Calculated properties

When trigonal YAcCu2Ge2 (P-3m1, no. 164) is calculated with DFT (r2SCAN), the imaginary part of the interband dielectric function at 3 eV is 9.4 and the imaginary part of the interband dielectric function at 5 eV is 9.8.

When YCrO4 (P21/c) is calculated with r2SCAN+U, the atomic volume is 12.2 Å3/atom. Experiment gives YCrO4 (I41/amd) a volume of 13.17 Å³/atom (diffraction).

We ran r2SCAN+rVV10 on In2HfI2Br4 (C2/m) and found that its EFG V_zz (In) is 1.20 ×10²¹ V/m², its (V_xx − V_yy)/V_zz at the In site is 0.88, its magnitude of C_Q(In) is 22.5 MHz, its frequency of the uppermost In NQR line is 3.50 MHz, its EFG V_zz (Hf) is 11.0 ×10²¹ V/m² and its (V_xx − V_yy)/V_zz at the Hf site is 0.18.

When orthorhombic CsLiNp2Se4 (Cmcm, no. 63) is calculated with r2SCAN+rVV10, the EFG V_zz (Cs) is -3.54 ×10²¹ V/m², the (V_xx − V_yy)/V_zz at the Cs site is 0.29, the magnitude of C_Q(Cs) is 0.293 MHz, the frequency of the uppermost Cs NQR line is 0.062 MHz, the EFG V_zz (Li) is -0.064 ×10²¹ V/m² and the (V_xx − V_yy)/V_zz at the Li site is 0.20.

We ran DFT (r2SCAN) on K2Be3SiAs4 (C222) and found that its elastic modulus c44 is 17.0 GPa, its elastic modulus c55 is 55.8 GPa and its elastic modulus c66 is 17.4 GPa.

We ran DFT (r2SCAN) on orthorhombic Hf4Ru3Zn (Pmmm, no. 47) and found that its reflectance (λ = 450 nm) is 48 %, its reflectance (λ = 550 nm) is 52 %, its reflectance (λ = 633 nm) is 58 % and its reflectance (λ = 650 nm) is 58 %.

When AlPSe (P21/m) is calculated with r2SCAN+rVV10, the EFG V_zz (Al) is -2.92 ×10²¹ V/m², the (V_xx − V_yy)/V_zz at the Al site is 0.23, the magnitude of C_Q(Al) is 10.4 MHz, the frequency of the uppermost Al NQR line is 3.07 MHz, the EFG V_zz (P) is -10.6 ×10²¹ V/m² and the (V_xx − V_yy)/V_zz at the P site is 0.67.

We ran DFT (r2SCAN) on Ca2Pd9As3 (C2/c) and found that its ρλ product along the least favorable axis is 31.7 ×10⁻¹⁶ Ω m².

When rhombohedral SrCaPdZn (R3m, no. 160) is calculated with r2SCAN+rVV10, the imaginary part of the interband dielectric function at 0.5 eV is 65, the imaginary part of the interband dielectric function at 0.75 eV is 39, the imaginary part of the interband dielectric function at 1 eV is 16, the imaginary part of the interband dielectric function at 1.25 eV is 12, the imaginary part of the interband dielectric function at 1.5 eV is 15 and the imaginary part of the interband dielectric function at 2 eV is 5.3.

When AgNi2O4 (R-3m) is calculated with r2SCAN+U, the calculated band gap in the semiconducting spin channel is 1.49 eV.

We ran DFT (r2SCAN) on tetragonal Rb2CuCl2F4 (I4/mmm, no. 139) and found that its E above hull is 71 meV per atom, its E_coh per atom is 3.23 eV per atom and its crystal density is 3.79 g/cc.

We ran DFT (r2SCAN) on tetragonal LaRu2SnP (P4/nmm, no. 129) and found that its volume-normalised absorption cross-section of a small spherical particle in water over 400–700 nm is 17 μm²/μm³ and its volume-normalised absorption cross-section of a small spherical particle in water over 700–1350 nm is 4.6 μm²/μm³.

We ran r2SCAN+rVV10 on C30H24MnN4O8 (P-1) and found that its electron band mass is 5.70 mₑ.

When monoclinic MnScSe3 (C2/m, no. 12) is calculated with DFT (r2SCAN), the formation energy from the elements is -1.28 eV per atom.

When C12H5N5O2S6 (P-1) is calculated with r2SCAN+rVV10, the m* of holes at 9° from the normal to (001) is 2.6 mₑ, the effective mass of holes at 18° to the ac-plane normal is 7.3 mₑ and the effective mass of holes at 19° to the a-axis is 25 mₑ.

When hexagonal ScNi5 (P6/mmm, no. 191) is calculated with DFT (r2SCAN), the ε_1 at 633 nm is -6.0 and the imaginary permittivity ε″ at 633 nm is 23.

When monoclinic KUO2(NO3)3 (C2/c, no. 15) is calculated with DFT (r2SCAN), the m_h* along c is 7.4 mₑ.

We ran DFT (r2SCAN) on tetragonal BaRuGa2Al (P4/mmm, no. 123) and found that its unscreened plasma energy of the conduction electrons is 2.94 eV, its smallest principal value of unscreened ħω_p is 2.89 eV, its lowest plasmon energy is 12.48 eV, its solar absorptance α_s (opaque) is 59 %, its VLT (10 nm film) is 27 % and its spectral extent of optical hyperbolicity is 0.00 eV.

When Y2Ir2Ga (Immm) is calculated with DFT (r2SCAN), the volume-normalised absorption cross-section of a small spherical particle in water over 400–700 nm is 15 μm²/μm³ and the volume-normalised absorption cross-section of a small spherical particle in water over 700–1350 nm is 5.9 μm²/μm³.

We ran DFT (r2SCAN) on hexagonal CaSc2Ga6 (P6/mmm, no. 191) and found that its interband ε_2 averaged over 800–2500 nm is 24.

We ran r2SCAN+rVV10 on Nb2CTeSe (P3m1) and found that its imaginary part of the interband dielectric function at 3 eV is 17 and its imaginary part of the interband dielectric function at 5 eV is 9.8.

When tetragonal V2FePtN (P4/mmm, no. 123) is calculated with DFT (r2SCAN), the lightness (L*) is 80, the CIE a* is 0.00, the CIELAB b* (+ yellow, − blue) is 3 and the C* value in CIELAB color space is 3.

We ran r2SCAN+rVV10 on hexagonal SbTeCl (P6_3mc, no. 186) and found that its density of states effective mass for electrons is 0.24 mₑ, its conduction band effective density of states N_c at 300 K is 2.9e+18 cm^-3, its E_CB2 − E_CB1 is 0.26 eV, its effective hole mass is 0.70 mₑ, its density-of-states mass m_d* for holes is 0.96 mₑ and its N_v at 300 K is 2.3e+19 cm^-3.

We ran r2SCAN+U shifted to the HSE06 gap on rhombohedral CuFe2(PO4)3 (R-3c, no. 167) and found that its ordinary refractive index at 589 nm is 1.16 and its index of refraction for c-polarized light (589 nm) is 1.35.